Simulation summary

With r²SCAN, we obtain for MgScNO [Pmma] a computed band gap of 2.40 eV.

With r2SCAN+D3(BJ), we obtain for AgPS [No. 62] (remark: doubtful: it includes the strain energy of another functional's geometry) a formation energy of -0.18 eV per atom.

With rVV10, we obtain for 2H-NbSe2 [No. 194] ([1-100]–[0001] shear strain: +3%) (remark: without LO-TO splitting) a highest zone-center phonon frequency of 281 cm⁻¹.

With HSE06, we obtain for ZrNbAlC [No. 186] (remark: without LO-TO splitting) a highest zone-center phonon frequency of 625 cm⁻¹.

With rVV10, we obtain for HfSnPt2Se8 [No. 10] (uniaxially strained by +2.4% along [100], zero transverse strain) an energy relative to the unstrained cell of 4.449 meV/atom and a uniaxial stress, positive in tension of 2.387 GPa.

Calculations on Rb2KTeH [No. 123] with r2SCAN+D3(BJ)-ATM yield a computed band gap of 2.91 eV.

Calculations on WTa [Fd-3m] with PBEsol yield a volume of 16.5 Å³ per atom.

Calculations on NbCoSn [F-43m] with HSE06 yield a computed band gap of 1.46 eV.

With PBEsol, we obtain for CrAu4 [C2/m] (+4.5% biaxial strain in the (001) plane) a volume of 17.0 Å³ per atom.

With LDA, we obtain for WRuCo2 [No. 119] (remark: doubtful: it includes the strain energy of another functional's geometry) a formation energy of 0.02 eV per atom.

Calculations on Mg2Zn3Se4Te [No. 160] (uniaxially strained by -3.6% along [1-100], zero transverse strain) with PBEsol yield a lowest optical phonon at the zone centre (negative if imaginary) of 19.58 cm⁻¹.

With r²SCAN, we obtain for YbRu2P2 [I4/mmm] a computed band gap of 0.00 eV.

With SevenNet-l3i5 (machine-learned potential), we obtain for AgBiOTe [No. 129] a shear modulus (Hill average) of 19.91 GPa, a Young's modulus (Hill average) of 54.36 GPa, an elastic constant C11 of 106.7 GPa, an elastic constant C12 of 60.12 GPa, an elastic constant C13 of 49.21 GPa and an elastic constant C33 of 83.87 GPa.

With PBEsol, we obtain for AlGa2NO7 [No. 8] a volume of 11.1 Å³ per atom.

Calculations on K2Li2PtO4 [No. 12] with PBEsol yield a computed band gap of 1.24 eV.

Calculations on gamma-GaSe [R3m] (-1% uniaxial strain along [1-100]) with SevenNet-l3i5+D3(BJ) (machine-learned potential) yield an energy relative to the unstrained cell of 0.523 meV/atom and a uniaxial stress, positive in tension of -0.684 GPa.

With r²SCAN, we obtain for LaCo4Ga [No. 65] a volume of 15.5 Å³ per atom.

With r²SCAN, we obtain for stannite Cu2HgGeS4 [No. 121] a formation energy of -0.40 eV per atom.

Calculations on Ga4BSb5 [No. 44] with r²SCAN yield a hole mass (harmonic mean over directions) of 0.067 m_e.

With PBEsol, we obtain for BeO [P63/m] an elastic constant C33 of 361.3 GPa, an elastic constant C44 of 99.88 GPa, a Poisson's ratio (Hill average) of 0.261, a longitudinal speed of sound in a polycrystal of 10.93 km/s, a transverse speed of sound in a polycrystal of 6.214 km/s and an elastic Debye temperature of 1022 K. In the lab, BeO (P63mc) shows a Poisson's ratio of 0.201 (isotropic average of measured elastic constants), a longitudinal speed of sound of 12.4 km/s, a transverse speed of sound of 7059 m/s (ceramic, 99.5% pure, density 2.86 g/cm3, goniometric acoustic velocity) and a Debye temperature of 1200 K (approximate).

Calculations on Ge3Si2C [No. 156] (biaxially strained by -1% in the (10-10) plane) with r²SCAN yield a computed band gap of 0.00 eV.

Calculations on InGaAsP [No. 115] with HSE06 yield a volume of 24.2 Å³ per atom.

With r²SCAN, we obtain for Cs2I2S5O [Cm] a hole mass (harmonic mean over directions) of 1.401 m_e, a highest zone-centre vibration of the computed cell of 724.2 cm⁻¹ and an energy of mixing from CsIO3 and CsIS3 in the R3m structure of 30.54 meV/atom.

With PBEsol, we obtain for Rb2SrCdAs2 [P-4m2] an elastic Debye temperature of 176.8 K.